Lu [P63/mmc], +3% biaxial strain in the (11-20) plane
functional: MS2
volume: 29.2 Å³/atom
experimental value: unstrained Lu (P63/mmc): volume = 29.50 Å³/atom (diffraction)

Cs2ZrCl6 [P-3m1], +0.5% uniaxial strain along [1-100]
functional: HSE12+SOC
volume: 32.8 Å³/atom
experimental value: unstrained Cs2ZrCl6 (Fm-3m): volume = 31.50 Å³/atom (diffraction)

tetragonal Al4 Cu2 Mo1 Nb1 [P-4m2, #115]
functional: r²SCAN+SOC
volume: 14.6 Å³/atom

trigonal Hf1 N3 Ti1 V1 [P3m1, #156], -1.6% biaxial strain in the (0001) plane
functional: DFT-r2SCAN
volume: 9.8 Å³/atom